We ran DFT-r2SCAN on Ti2NbWCu2 in P4mm and found that its volumetric mass density is 9.217 g/cm3, its mean NN distance is 2.656 angstrom, its average bond length from W to its 14 closest atoms is 2.920 angstrom and its average bond length from Nb to its 14 closest atoms is 2.943 angstrom.
When Cl$_\text{O}$ in triclinic GaPOS$_{3}$ in P1, No. 1 (25% Cl-doped) is calculated with DFT-r2SCAN, the calculated E$_{LUMO}$ − E$_{HOMO}$ is 0.748 eV.
When Ga$_\text{In}$ in monoclinic InAg$_{3}$ in C2/m, No. 12 (substituted fraction x = 1/8) is calculated with MS-B86bl, the DOS within ~0.4 eV of E$_{F}$ is 0.304 states/eV per atom.
When Mn2Ag2AsS6 in C2/m is calculated with DFT-PBEsol (remark: not the ground state; without LO-TO splitting), the highest-frequency Γ mode without LO–TO splitting is 396 cm-1.
When tetragonal SnPt$_{2}$MgSr in I$\bar{4}$m2, No. 119 is calculated with TM (remark: doubtful: it includes the strain energy of another functional's geometry), the E$_{form}$ is -0.72 eV atom⁻¹.
When monoclinic PtPd$_{8}$CuFe in Cm, No. 8 is calculated with DFT-PBEsol, the volume is 14.1 A^3/atom.
We ran optB88-vdW on Mo$_\text{Bi}^{×}$ in rhombohedral BiMoF$_{6}$ in R$\bar{3}$, No. 148 (32-atom supercell) and found that its calculated widest band gap in the vicinity of the Fermi level is 1.036 eV and its calculated E$_{LUMO}$ − E$_{HOMO}$ is 1.036 eV.
We ran DFT-r2SCAN on the (001) surface of orthorhombic NiWSi in Pnma, No. 62 (3.5 Å slab) and found that its mean NN distance is 2.342 angstrom, its film thickness (nucleus to nucleus) is 2.369 angstrom and its shortest interatomic contact is 2.276 angstrom.
When the (100) surface of Ba2Fe2OSe2F2 in I4/mmm (8.2 Å film) is calculated with DFT-PBEsol, the mean NN distance is 2.347 angstrom, the film thickness (nucleus to nucleus) is 6.538 angstrom and the shortest interatomic contact is 1.916 angstrom.
When orthorhombic Co$_{4}$FeSi$_{3}$ in Cmmm, No. 65 is calculated with PET-OMat-S (machine-learned potential), the volume is 10.7 A^3/atom.
Experimentally, Mn3Si (Fm-3m) has an ordered moment of 0.19 μB (single crystal, for Mn, single-crystal neutron diffraction). We ran DFT (LDA) on cubic Mn$_{3}$Si in Fm$\bar{3}$m, No. 225 (remark: doubtful) and found that its DOS within ~0.4 eV of E$_{F}$ is 1.085 states/eV per atom, its degree of spin polarisation around E$_{F}$ is 57.53 % and its maximum site-projected spin moment is 2.101 μ_B.
When Ag$_\text{Au}^{×}$ (site 2 of 2) in orthorhombic AgAu$_{2}$ in Pnma, No. 62 (24-atom supercell) is calculated with r2SCAN+SOC, the DOS within ~0.4 eV of E$_{F}$ is 0.258 states/eV per atom.
When the (010) surface of marcasite-type OsTe$_{2}$ (12.8 Å slab) is calculated with r2SCAN+rVV10 (remark: doubtful: it includes the strain energy of another functional's geometry), the γ$_{surf}$ is 1.37 J/m2.
When the (110) surface of Ni4Cu in I4/m (7.8 Å film) is calculated with DFT-PBEsol, the mean NN distance is 2.381 angstrom, the film thickness (nucleus to nucleus) is 6.750 angstrom and the shortest interatomic contact is 2.342 angstrom.
We ran DFT-HSE06 on the (110) surface of Zr2TaFe in P4mm (6.6 Å film) (remark: doubtful: it includes the strain energy of another functional's geometry) and found that its γ$_{surf}$ is 1.81 J/m2.
We ran DFT-HSE06 on Tl substituting for Cd in Mg3CdS4 in P-43m (1 in 8) (remark: doubtful: it includes the strain energy of another functional's geometry) and found that its ΔE$_{sub}$ is 1.88 eV.
When V$_\text{In}^{×}$ (site 5 of 6) in monoclinic In$_{2}$NP in Cm, No. 8 (36-atom supercell) is calculated with DFT-r2SCAN (remark: doubtful: the moment doesn't fit the electron count, so bands are partly filled on this k-mesh), the total spin magnetic moment of the cell is 2.256 μ_B and the maximum site-projected spin moment is 0.715 μ_B.
When Li$_\text{Hg}$ in monoclinic Zn$_{2}$HgS$_{3}$ in P2$_{1}$, No. 4 (substituted fraction x = 1/4) is calculated with BEEF-vdW (remark: doubtful: it includes the strain energy of another functional's geometry), the ΔE$_{sub}$ is -1.59 eV.
We ran DFT-r2SCAN on Na$_\text{Ba}$ (site 2 of 2) in orthorhombic TiBaO$_{3}$ in C222$_{1}$, No. 20 (substituted fraction x = 1/6) and found that its unit-cell edge length a is 5.736 angstrom, its b is 9.876 angstrom, its c-axis lattice parameter is 14.05 angstrom, its mean distance between the dopant and its 12 nearest neighbours is 2.911 angstrom and its relative change in mean atomic volume is -0.368 %.
When rhombohedral Bi$_{2}$LiK$_{2}$RbCs$_{2}$ in R3m, No. 160 is calculated with MACE-MPA-0 (machine-learned potential), the bulk modulus B$_{0}$ is 12 GPa.
We ran DFT-r2SCAN on Sr$_\text{Ru}$ in TiSi2-type Al$_{2}$Ru (substituted fraction x = 1/8) (remark: doubtful) and found that its total spin magnetic moment of the cell is 0.224 μ_B and its maximum site-projected spin moment is 0.022 μ_B.
When orthorhombic AlNi$_{5}$SeS in Cmcm, No. 63 is calculated with revTPSS (remark: doubtful: it includes the strain energy of another functional's geometry), the E$_{form}$ is -0.42 eV atom⁻¹.
We ran DFT (LDA) on Cl$_\text{N}$ in hexagonal AlTi$_{2}$N in P6$_{3}$/mmc, No. 194 (substituted fraction x = 1/8) and found that its DOS within ~0.4 eV of E$_{F}$ is 0.480 states/eV per atom.
When Fe$_\text{Cu}$ in cubic Cu$_{3}$AsS$_{4}$ in P$\bar{4}$3m, No. 215 (substituted fraction x = 1/12) is calculated with DFT-r2SCAN, the ΔE$_{sub}$ is -0.31 eV.
When K$_\text{Ta}$ in monoclinic Ta$_{2}$Zn$_{3}$O$_{8}$ in C2/c, No. 15 (substituted fraction x = 1/4) is calculated with DFT-PBEsol (remark: doubtful), the total spin magnetic moment of the cell is 4 μ_B and the maximum site-projected spin moment is 0.998 μ_B.
When V$_\text{Cd}^{×}$ (site 2 of 5) in monoclinic ZnCd$_{5}$S$_{6}$ in Pm, No. 6 (pure-element reservoirs, 24-atom supercell) is calculated with BEEF-vdW (remark: doubtful: it includes the strain energy of another functional's geometry), the formation energy is 3.71 eV.
When rhombohedral Pb$_{3}$MgS$_{4}$ in R$\bar{3}$m, No. 166 is calculated with DFT-HSE06, the calculated band gap is 0.83 eV.
We ran DFT-PBEsol on cubic InLaMgSr in F$\bar{4}$3m, No. 216 and found that its DOS within ~0.4 eV of E$_{F}$ is 0.734 states/eV per atom.
We ran HISS on Hf$_\text{Zr}$ in trigonal Zr$_{2}$N$_{2}$Te in P$\bar{3}$m1, No. 164 (substituted fraction x = 1/12) and found that its DOS within ~0.4 eV of E$_{F}$ is 0.062 states/eV per atom.
When orthorhombic In$_{3}$Zr$_{5}$ in Fmmm, No. 69 is calculated with r2SCAN+rVV10 (remark: doubtful: it includes the strain energy of another functional's geometry), the E$_{form}$ is -0.33 eV atom⁻¹.
We ran DFT-PBEsol on Pb$_\text{In}$ in cubic InZnLaCa in F$\bar{4}$3m, No. 216 (substituted fraction x = 1/8) and found that its ΔE$_{sub}$ is -0.19 eV.
We ran HSE06+D3 on a free-standing 2D crystal of monoclinic W$_{2}$S$_{3}$Te in P2/m, No. 10 (2 layers thick) and found that its calculated lowest direct bandgap is 1.929 eV.